Simulation summary

A Ge atom occupying a B lattice site in a sheet of boron nitride (1 in 16) was studied in HSE06@PBE (remark: doubtful), where its CBM depth below vacuum equals 3.8 eV.
The (010) surface of TiGeO4 in Cmmm (13.0 Å film) was studied in GGA-PBE, where its CBM depth below vacuum equals 6.4 eV.
The (100) surface of SiO2 in Pna21 (5.1 Å film) was studied in PBE+D4, where its CBM depth below vacuum equals 1.9 eV. In experiments on SiO2 (phase not stated), the electron affinity is 0.9 eV.
Within DFT-LDA, a freestanding sheet of ordered In0.5Ga0.5S in R3m (3 layers) (remark: doubtful) is found to have a CBM depth below vacuum of 5.4 eV.
Within HSE06@PBE, the (010) surface of Cd3SeTe2 in Imm2 (20.6 Å film) is found to have a CBM depth below vacuum of 4.3 eV.
Within DFT-LDA, a freestanding sheet of α-germanium monosulfide (5 layers) is found to have a CBM depth below vacuum of 3.9 eV. In the lab, GeS (Pnma) shows an electron affinity of 4.11 eV (photoemission ionisation energy minus band gap).
A freestanding sheet of Hg2SiO4 in Fddd (2 layers) was studied in PBE+D3(BJ), where its CBM depth below vacuum equals 4.0 eV.
The (001) facet of galena (lead sulfide) in Fm-3m (14.8 Å film) was studied in HSE06@PBE, where its CBM depth below vacuum equals 3.4 eV. Measurements on PbS (Fm-3m) find an electron affinity of 4.6 eV (300 K).
Within GGA-PBE, Li2PdO2(010) in Immm (5.7 Å film) is found to have a CBM depth below vacuum of 3.2 eV.
Within RPBE+D3, a sheet of 4H-PbI2 in P63mc (2 layers) is found to have a CBM depth below vacuum of 3.6 eV.
A freestanding sheet of Mg2H2O3 in P-3m1 (3 layers) was studied in PBE+D3(BJ), where its CBM depth below vacuum equals 1.0 eV.
sodium niobate(11-20) in R3c (5.5 Å film) was studied in BLYP, where its CBM depth below vacuum equals 2.1 eV.
Within GGA-PBE, La2FeAlO6(11-20) in R-3 (8.3 Å film) (remark: not the ground state) is found to have a CBM depth below vacuum of 4.5 eV.
Within GGA-PBEsol, scandium oxide(100) in C2/m (22.6 Å film) is found to have a CBM depth below vacuum of 2.8 eV.
In2Ga2AlAs5(11-20) in R3m (6.2 Å film) was studied in GGA-PBEsol, where its CBM depth below vacuum equals 4.8 eV.
The (11-20) surface of CdHgBe2S4 in P3m1 (9.3 Å film) was studied in HSE06@PBE, where its CBM depth below vacuum equals 3.7 eV.
Within GGA-PBE, Mg2PBr(11-20) in R3m (12.7 Å film) is found to have a CBM depth below vacuum of 4.1 eV.
A sheet of GaS in R-3m (1 layer) was studied in rev-vdW-DF2, where its CBM depth below vacuum equals 4.0 eV.
wurtzite-derived zinc silicon nitride(100) (10.5 Å film) was studied in DFT-LDA, where its CBM depth below vacuum equals 3.5 eV.
Within HSE06@PBE, a freestanding sheet of ordered Sn0.5Ge0.5Se in Pmc21 (3 layers) (remark: doubtful) is found to have a CBM depth below vacuum of 4.0 eV.
Within r²SCAN, a freestanding sheet of lead selenide in Cmcm (3 layers) is found to have a CBM depth below vacuum of 3.3 eV. In the lab, PbSe (Fm-3m) shows an electron affinity of 4.2 eV.
The (001) surface of MgTiN2 in Pnma (3.6 Å film) was studied in PBE+rVV10L, where its CBM depth below vacuum equals 2.7 eV.
Within PBE0@PBE, a freestanding sheet of In2GaS3 (remark: doubtful) is found to have a CBM depth below vacuum of 3.9 eV.
Within GGA-PBEsol, a freestanding sheet of BiSbSeTe2 (remark: doubtful) is found to have a CBM depth below vacuum of 4.2 eV.
Within GGA-PBEsol, the (10-10) surface of ScAl3O6 in P-3m1 (5.4 Å film) is found to have a CBM depth below vacuum of 3.5 eV.
Within DFT-LDA, the (11-20) surface of Al2CS in R3m (3.5 Å film) is found to have a CBM depth below vacuum of 3.0 eV.
A thin (110)-oriented layer of gallium antimonide (about 13 Å thick, with As for the outermost Sb) was studied in GGA-PBEsol, where its CBM depth below vacuum equals 4.3 eV.
Within r2SCAN+rVV10, the (010) surface of orthorhombic PdS2 in Pbca (8.4 Å film) is found to have a CBM depth below vacuum of 5.0 eV.
Within r²SCAN, In2CS(11-20) in R3m (9.6 Å film) is found to have a CBM depth below vacuum of 4.3 eV.
TaNbO5(010) in P21/m (3.8 Å film) was studied in GGA-PBEsol, where its CBM depth below vacuum equals 4.0 eV.
ordered In0.5Al0.5N(11-20) in R3m (8.3 Å film) was studied in HSE06@PBE, where its CBM depth below vacuum equals 4.1 eV.
Within PBE+D3, a freestanding sheet of indium monosulfide in P63/mmc (2 layers) is found to have a CBM depth below vacuum of 4.5 eV.